formula	space group	case	functional	remark	result	measured
Y2CoRu3P4	C222, No. 21	biaxially strained by +2% in the (001) plane, cell otherwise fixed	PET-OMat-S (machine-learned potential)	without LO-TO splitting	highest-frequency Γ mode without LO–TO splitting 376 cm⁻¹	-
BaRh2GeAs	Fmm2, No. 42	-	HSE	-	mean atomic volume 21.4 Å^3/atom	-
Cd2AsBr	I-42d, No. 122	-	r²SCAN	-	m_h* (harmonic average over directions) 0.846 m₀	-
BaSrICl3	R3m, No. 160	-	HSE	-	m_h* (harmonic average over directions) 1.997 m₀; isotropic shear modulus μ (Hill approximation) 9.18 GPa; Young's modulus E in the Hill approximation 23.92 GPa; ω_max(Γ) of the simulation cell 183.4 cm⁻¹; VRH Poisson's ratio 0.303; longitudinal wave speed c_L in a polycrystal 3.025 km s⁻¹	-
Sc3TaN4	Cmmm, No. 65	-	PET-OMAD-S (machine-learned potential)	-	isotropic shear modulus μ (Hill approximation) 170.9 GPa; Young's modulus E in the Hill approximation 410.8 GPa; VRH Poisson's ratio 0.202; longitudinal wave speed c_L in a polycrystal 7.991 km s⁻¹; v_t (polycrystal) 4.886 km s⁻¹; Debye temperature from elastic constants 727.1 K	-
Mg2ZnSSeTe	C2, No. 5	-	r²SCAN	-	E_f -1.17 eV per atom	-
La2Fe2MnRhSi4	C222, No. 21	-	PET-OMat-S (machine-learned potential)	-	mean atomic volume 16.8 Å^3/atom	-
γ-GaSe	R3m	+2% uniaxial strain along [1-100], other dimensions held	DFT-LDA	-	computed band gap E_g 0.57 eV	unstrained GaSe (R3m): band gap 2.01 eV (295 K, photoluminescence peak)
NaPbSeI	R3m, No. 160	-	r²SCAN+SOC	-	computed band gap E_g 1.87 eV	-
Y2AgAu3In2	P-4m2, No. 115	-	r²SCAN+rVV10	-	DOS within ~0.4 eV of E_F 0.370 states/eV per atom	-
CaCuAs	P63/mmc	-	HSE12s	doubtful	computed band gap E_g 0.67 eV	-
Ni5Ag	P4/mmm, No. 123	-	MACE-MPA-0 (machine-learned potential)	without LO-TO splitting	highest-frequency Γ mode without LO–TO splitting 254 cm⁻¹	-
LaCu2HgSi	I4mm, No. 107	with the lattice vectors of LaZn2HgSi	HISS	-	computed band gap E_g 0.00 eV	-
RuLiZn2	Fm-3m, No. 225	-	HSE	-	DOS within ~0.2 eV of E_F 0.355 states/eV per atom; isotropic shear modulus μ (Hill approximation) 41.65 GPa; Young's modulus E in the Hill approximation 111.5 GPa; stiffness matrix element C11 135.6 GPa; stiffness matrix element C12 104.2 GPa; stiffness matrix element C44 78.18 GPa	-
Zn7STe6	R-3m, No. 166	-	SevenNet-0 (machine-learned potential)	-	E_f -0.23 eV per atom	-
Y2SiSe	P4/mmm, No. 123	-	PET-OMAD-S (machine-learned potential)	-	stiffness matrix element C44 31.78 GPa; VRH Poisson's ratio 0.253; longitudinal wave speed c_L in a polycrystal 5.105 km s⁻¹; v_t (polycrystal) 2.937 km s⁻¹; Debye temperature from elastic constants 338.7 K	-